DFT results

With rVV10, we obtain for hexagonal Al$_2$NP (space group No. 187) an elastic constant C$_{44}$ of 12.66 GPa.
Calculations on WMo3O12 (space group Pm) (+0.75% shear strain between [100] and [001]) with rev-vdW-DF2 yield a mean nearest-neighbour distance of 1.778 angstrom, a distance from molybdenum to the closest atom in its first coordination shell of 1.680 angstrom and a first-shell Mo bond distance (max.) of 2.130 angstrom.
When Ga0.25Al0.75N (alloy, P63mc) is measured, the band gap is 5.2 eV (film, doped, 295 K, photoluminescence). With r2SCAN, we obtain for tetragonal ordered Ga$_{0.25}$Al$_{0.75}$N (space group No. 115) (P = 5 GPa) a theoretical lowest direct band-gap energy E$_{dir}$ of 3.953 eV.
With LDA, we obtain for rhombohedral ordered CdS$_{0.5}$Te$_{0.5}$ (space group No. 160) a volume of 27.9 Å³/atom.
With Stillinger-Weber (force field), we obtain for rhombohedral ordered Hg$_{0.5}$Zn$_{0.5}$S (space group No. 160) (+1% (0001) biaxial strain) (remark: without LO-TO splitting) a highest-frequency Γ mode without LO–TO splitting of 446 cm^-1.
Calculations on B1-MoN (space group No. 225) with PBE (remark: doubtful: it includes the strain energy of another functional's geometry) yield a total energy with respect to the P63mc structure of 391.5 meV per atom.
Calculations on trigonal OPtS (space group No. 156) with rVV10 yield a mass density of 9.085 g/cm^3, a mean nearest-neighbour distance of 2.248 angstrom, a lattice parameter a of 3.413 angstrom, a c-axis lattice parameter of 4.406 angstrom and a mean S-site bond distance (CN = 6) of 2.627 angstrom.
Calculations on B2 CoAl (space group Pm-3m) (+0.5% biaxial strain in the (001) plane) with EAM (force field) (remark: without LO-TO splitting) yield a highest-frequency Γ mode without LO–TO splitting of 291 cm^-1.
In experiments on O2Si (P3221), the bulk modulus is 36 GPa (quartz, 298 K). With PET-OMAD-S (machine-learned potential), we obtain for alpha-quartz O$_2$Si (space group No. 154) a bulk modulus B of 34 GPa.
With MS2, we obtain for WMoO4 (space group P-6m2) (-3% biaxial strain in the (0001) plane, other dimensions held) a harmonic mean of the directional hole effective masses of 0.546 m_e.
With PBE, we obtain for tetragonal O$_6$RuSr$_2$Zr (space group No. 123) a lattice parameter a of 4.083 angstrom, a c-axis lattice parameter of 8.135 angstrom, a mass density of 5.676 g/cm^3 and a mean nearest-neighbour distance of 2.178 angstrom.
Calculations on cubic Al$_2$BiLaO$_6$ (space group No. 225) (fixed LaLuAl$_2$O$_6$ cell) with r2SCAN yield a CBM effective mass of 0.26 m_e.
With LDA (VWN), we obtain for trigonal Ga$_2$Ge$_2$Te$_5$ (space group No. 164) a DOS at E$_F$ of 0.429 states/eV per atom.
With HSE06@PBE, we obtain for rhombohedral Ge$_4$HfN$_8$Si (space group No. 160) a theoretical lowest direct band-gap energy E$_{dir}$ of 3.156 eV.
Calculations on tetragonal CaO$_4$SrV (space group No. 107) with PBEsol (remark: doubtful: it includes the strain energy of another functional's geometry) yield a formation energy per atom of -2.89 eV atom⁻¹.
Calculations on Sb4PO4I (space group C2/m) with HSE06 yield a theoretical band gap of 0.44 eV.
With PET-OMat-S (machine-learned potential), we obtain for Cr5VC4 (space group P-3m1) an elastic constant C$_{11}$ of 376.2 GPa, an elastic constant C$_{12}$ of 107.1 GPa, an elastic constant C$_{13}$ of 150.8 GPa, an elastic constant C$_{33}$ of 384.7 GPa and an elastic constant C$_{44}$ of -284.0 GPa.
With HSE06@PBE, we obtain for monoclinic Cl$_4$Nb (space group No. 12) a theoretical band gap of 1.88 eV.
Calculations on Rh2Sb (space group Fm-3m) with LDA yield a theoretical band gap of 0.00 eV.
Calculations on ScBi2AlO6 (space group R3) (+2% (0001) biaxial strain) with SCAN yield a total energy per atom referenced to zero strain of 9.973 meV per atom and a half-trace of the in-plane stress tensor (compression negative) of 6.585 GPa.
With PBEsol, we obtain for orthorhombic C$_4$PbSi$_3$ (space group No. 38) (ordered Pm structure) a theoretical band gap of 0.57 eV.
Calculations on tetragonal ordered GaP$_{0.75}$As$_{0.25}$ (space group No. 115) with PBEsol (remark: without LO-TO splitting) yield a highest-frequency Γ mode without LO–TO splitting of 381 cm^-1.
Calculations on rhombohedral Al$_2$N$_5$Sc$_2$Y (space group No. 160) (P = 1.5 GPa) with LDA (remark: doubtful: the gap is so narrow that the bands may be inverted) yield a harmonic mean of the directional hole effective masses of 0.428 m_e.
Calculations on lonsdaleite (C) (space group No. 194) (-2% (0001) biaxial strain) with MACE-MPA-0 (machine-learned potential) yield a lowest optical phonon frequency at Γ (imaginary shown as negative) of 574.5 cm^-1.
Calculations on trigonal GeSe$_3$Sn$_2$ (space group No. 164) (under biaxial strain of -2.25% in the (0001) plane, other dimensions fixed) with MACE-MPA-0 (machine-learned potential) yield a total energy per atom referenced to zero strain of 9.265 meV per atom and a half-trace of the in-plane stress tensor (compression negative) of -2.672 GPa.
With vdW-DF-cx, we obtain for rhombohedral Al$_2$BN$_5$Y$_2$ (space group No. 160) a theoretical band gap of 1.23 eV.
Experiment gives FeO (NaCl type, Fm-3m) a formation enthalpy of -266 kJ/mol. Calculations on rhombohedral FeO (space group No. 166) with PBEsol yield a formation energy per atom of -0.94 eV atom⁻¹.
With rev-vdW-DF2, we obtain for orthorhombic Br$_2$MnO$_2$Ti (space group No. 25) (-1% uniaxial strain parallel to [100]) a volume of 18.6 Å³/atom.
With MACE-MPA-0 (machine-learned potential), we obtain for YScAlN3 (space group P3m1) an elastic constant C$_{44}$ of 111.6 GPa, a Voigt-Reuss-Hill Poisson ratio ν$_{VRH}$ of 0.252, a polycrystalline longitudinal sound velocity of 8.172 km s⁻¹, a transverse acoustic velocity v$_T$ in polycrystalline form of 4.706 km s⁻¹ and an elastic Debye temperature θ$_D$ of 688.2 K.
With PBE+U, we obtain for NiTa2O6 (space group P42/mnm) a formation energy per atom of -2.91 eV atom⁻¹.
Calculations on trigonal SZn (space group No. 156) (under biaxial strain of -3% in the (0001) plane, other dimensions fixed) with PBEsol yield a mean nearest-neighbour distance of 2.273 angstrom, a distance from zinc to the closest atom in its first coordination shell of 2.272 angstrom and a first-shell Zn bond distance (max.) of 2.284 angstrom.
With SevenNet-0 (machine-learned potential), we obtain for orthorhombic S$_5$SbTa (space group No. 38) (remark: doubtful: it relaxed to a cell whose proportions differ from the given one's by over 8%) a lowest optical phonon frequency at Γ (imaginary shown as negative) of -98.55 cm^-1.